Compound & Space group & Case & Method & Remark & Volume per atom [Å³ per atom] & experiment \\
\hline
rhombohedral As$_{2}$Ga$_{3}$InP$_{2}$ & R3m & - & PBEsol & - & 23 & - \\
tetragonal Cs$_{4}$N$_{8}$Nb$_{3}$Ta & P$\bar{4}$ & - & MACE-MPA-0 (machine-learned potential) & - & 22 & - \\
Pd2AsTe & P-6m2 & - & MACE-MPA-0 (machine-learned potential) & - & 20 & - \\
tetragonal AlCuNi$_{2}$ & P4/mmm & - & EAM (force field) & doubtful: it relaxed to a cell whose proportions differ from the given one's by over 8% & 12 & - \\
TaNbRu3 & I4mm & - & r2SCAN & - & 16 & - \\
trigonal CGe$_{3}$Sn$_{2}$ & P3m1 & - & PBEsol & - & 22 & - \\
rhombohedral ordered Sn$_{1.5}$Si$_{0.5}$C$_{3}$ & R3m & - & rev-vdW-DF2 & - & 13 & - \\
spinel O$_{4}$Ti$_{2}$Zn & - & - & BEEF-vdW & doubtful: the cells may be in different spin or electronic states, so their differences needn't come from the stated change & 11 & - \\
tetragonal Ge$_{2}$HfTaV$_{2}$ & P4mm & - & LDA & - & 15 & - \\
LaAgPb & P63mc & - & OFR2 & - & 27 & - \\
La2Cu2AlGa5 & Amm2 & +1.2% uniaxial strain along [001] & r²SCAN+D3(BJ)-ATM & - & 19 & - \\
tetragonal AuInS$_{2}$ & P4$_{2}$/m & +1% biaxial strain in the (001) plane & HSE06 & - & 35 & - \\
monoclinic CaPb$_{4}$Se$_{3}$Te$_{2}$ & Cm & - & PBEsol & - & 30 & - \\
Pt4PdNi5 & P4/mmm & - & r2SCAN & - & 13 & - \\
trigonal Pb$_{3}$SeTe$_{2}$ & P$\bar{3}$m1 & - & PBEsol & - & 32 & - \\
Hg5Zn2Se3Te4 & R3m & - & PET-OMAD-S (machine-learned potential) & - & 30 & - \\
tetragonal Mn$_{4}$Si$_{7}$ & P$\bar{4}$c2 & +0.8% uniaxial strain along [001] & TM & doubtful: the cell isn't fully relaxed & 12 & unstrained Mn4Si7 (P-4c2): volume = 12.12 Å³/atom (diffraction) \\
MAX-phase V2GaC & - & - & HSE06 & - & 12 & - \\
monoclinic Ga$_{2}$Hf$_{3}$Ni$_{4}$Sb$_{2}$Zr & C2 & - & SevenNet-0 (machine-learned potential) & - & 18 & - \\
monoclinic Al$_{3}$Se$_{2}$Te$_{2}$ & C2/m & +1.5% biaxial strain in the (100) plane & PET-MAD-S 1.6 (machine-learned potential) & - & 24 & - \\
Ru3Cu7 & Cm & - & SevenNet-l3i5 (machine-learned potential) & - & 13 & - \\
InGa7Te2Se6 & P3m1 & - & r²SCAN+D3(BJ) & - & 27 & - \\
hexagonal CaGeMg & P$\bar{6}$2m & +2.4% uniaxial strain along [0001] & PBEsol & - & 23 & - \\
Mo2Se & P-3m1 & - & rev-vdW-DF2 & - & 16 & - \\
cubic CaF$_{6}$Tc & Fm$\bar{3}$m & - & WC & - & 18 & - \\
In2Al2PSb3 & P-4m2 & - & PBEsol & - & 30 & - \\
BaF2 & P4/nmm & -1.5% uniaxial strain along [110] & PBEsol & - & 18 & unstrained BaF2 (Fm-3m): volume = 19.86 Å³/atom (diffraction) \\
Ta2Au & C2/m & - & PET-OMat-S (machine-learned potential) & - & 18 & - \\
MgY3Al2 & P4/mmm & - & PBEsol & - & 24 & - \\
tetragonal N$_{4}$SrTi$_{2}$Zn & P4mm & - & MACE-MPA-0+D3(BJ) (machine-learned potential) & - & 13 & - \\
triclinic C$_{5}$H$_{3}$ClN$_{2}$O$_{2}$ & P1 & at 4 GPa & r²SCAN+D3(BJ) & - & 10 & C5H3ClN2O2 (P1) at ambient pressure: volume = 11.50 Å³/atom (100 K, diffraction) \\
Ti6AlGa2N3 & C2/c & - & r2SCAN & - & 13 & - \\